CdAgAsS4 (I-4) was studied in HSE, where its calculated energy band gap equals 2.5 eV.

yttrium scandium indium nitride (YSc2InN4) (Pmmm) was studied in r²SCAN, where its calculated energy band gap equals 1.0 eV.

Within HSE12s+SOC, CdPb4STe4 (R3m) (shear strain of +1.2% between the [11-20] and [1-100] directions) is found to have a calculated energy band gap of 0.5 eV.

Within r2SCAN-L, Ti3GaB4 (Pmmm) is found to have a calculated energy band gap of 0.0 eV.

cubic niobium-tin (under uniaxial strain of +1.6% in the [001] direction) was studied in HSE, where its calculated energy band gap equals 0.0 eV. In experiments on unstrained Nb3Sn (A15, Pm-3n), the band gap is 0 eV (a metal, no gap).

Within AM05, Si6GeC5 (P31m) is found to have a calculated energy band gap of 1.4 eV.

SrH2PbO2BrCl (Cm) (uniaxial [100] strain of +3%, laterally clamped) was studied in r2SCAN+SOC, where its calculated energy band gap equals 3.3 eV.

potassium gold carbide (KAuC2) (P4/mmm) was studied in GW (G₀W₀@HSE06), where its calculated energy band gap equals 3.9 eV.

Within N12-SX, magnesium cadmium zinc oxide (MgCdZnO3) (P6_3mc) is found to have a calculated energy band gap of 2.2 eV.

indium gallium aluminum arsenide (In2Ga2AlAs5) (Imm2) (at the lattice parameters of In2Ga2AlP5) was studied in HISS, where its calculated energy band gap equals 1.8 eV.

indium gallium phosphide (InGaP2) (R3m) was studied in r²SCAN, where its calculated energy band gap equals 1.2 eV. In the lab, Ga0.5In0.5P (alloy, F-43m) shows a band gap of 1.9 eV (298 K, direct, disordered, lattice-matched to GaAs, spectroscopic ellipsometry).

Within HSE, lanthanum yttrium oxide (La2YO3) (P-3m1) (under biaxial strain of +1.2% in the (0001) plane) is found to have a calculated energy band gap of 0.0 eV.

Within BLYP, LiGaSn (Fmmm) is found to have a calculated energy band gap of 0.0 eV.

PtRhAl2 (I4/mmm) was studied in HSE, where its calculated energy band gap equals 0.0 eV.

Within SCAN, TiRu2Sn intermetallic (Fm-3m) (at the lattice parameters of ZrRu2Sn) is found to have a calculated energy band gap of 0.2 eV.

zirconium molybdenum germanide (ZrMo3Ge2) (I4mm) (at the lattice parameters of ZrTi3Ge2) was studied in r²SCAN, where its calculated energy band gap equals 0.0 eV.

titanium aluminum carbide (TiAlC2) (P4/mmm) was studied in GGA-PBEsol, where its calculated energy band gap equals 0.0 eV.

Within HSE, barium iron carbide (BaFe2C2) (I4/mmm) (under biaxial strain of -1.5% in the (001) plane) is found to have a calculated energy band gap of 0.0 eV.

Within HSE, copper mercury indium selenide (Cu2HgIn2Se5) (Cm) is found to have a calculated energy band gap of 0.4 eV.

Within HSE, body-centered cubic potassium is found to have a calculated energy band gap of 0.0 eV. Experimentally, K (Im-3m) has a band gap of 0 eV (a metal, no gap).

YSc2GaN4 (Pm) (on the lattice of YIn2GaN4) was studied in MVS, where its calculated energy band gap equals 2.8 eV.

sodium thallium indium bromide (Na2TlInBr4) (P2/m) (under uniaxial strain of -3% in the [100] direction) was studied in N12-SX, where its calculated energy band gap equals 3.3 eV.

CuC2N2O2 (P-1) was studied in TASK (remark: not the ground state), where its calculated energy band gap equals 0.7 eV.

Cr3VSe5S (P1) was studied in evGW0@r2SCAN (remark: doubtful), where its calculated energy band gap equals 0.8 eV.